DFT results

When Ta2O5 in No. 65 (under biaxial strain of +3.6% in the (100) plane) is calculated with PBEsol, the volume per atom is 14.4 Å³ per atom. As measured, unstrained Ta2O5 (Pmmm) has a volume of 12.73 Å³/atom (diffraction).

When W2Al in No. 140 is calculated with optB88-vdW, the volume per atom is 15.5 Å³ per atom.

We ran r²SCAN+rVV10 on Ag2CdSnSTe3 in No. 8 (-3% uniaxial deformation along [010]) and found that its volume per atom is 30.4 Å³ per atom.

We ran r2SCAN on Al5P3AsSb in No. 160 and found that its volume per atom is 22.6 Å³ per atom.

When Ca10CuAg in No. 139 (under biaxial strain of -2.4% in the (110) plane) is calculated with PBEsol, the volume per atom is 33.0 Å³ per atom.

We ran TM on CaCu2P in No. 119 and found that its volume per atom is 17.7 Å³ per atom.

When Y2Co3RuP4 in No. 21 is calculated with r2SCAN, the volume per atom is 14.2 Å³ per atom.

We ran HISS on Hf2RhAu3 in No. 99 and found that its volume per atom is 17.7 Å³ per atom.

When MgZr3 in P63/mmc is calculated with HSE06, the volume per atom is 22.5 Å³ per atom.

When CaCd2Zn2Te5 in No. 160 is calculated with r²SCAN+rVV10, the volume per atom is 33.4 Å³ per atom.

When CdMgPt2Al in No. 119 is calculated with PBEsol, the volume per atom is 17.7 Å³ per atom.

When YPdZn2Al in No. 44 is calculated with HSEsol, the volume per atom is 17.9 Å³ per atom.

When ZnTe in No. 181 (under biaxial strain of -1.2% in the (11-20) plane) is calculated with bond-order (force field) (remark: doubtful: it relaxed to a cell whose proportions differ from the given one's by over 8%), the volume per atom is 24.4 Å³ per atom. In experiments on unstrained ZnTe (F-43m), the volume is 28.22 Å³/atom (diffraction).

We ran PBEsol on AgAuCuVTe4 in No. 16 and found that its volume per atom is 27.9 Å³ per atom.

We ran PBEsol on Co4Zn in No. 87 and found that its volume per atom is 10.8 Å³ per atom.

We ran PET-OMat-S (machine-learned potential) on Ti2VSi3 in Amm2 (at 4 GPa) and found that its volume per atom is 13.7 Å³ per atom.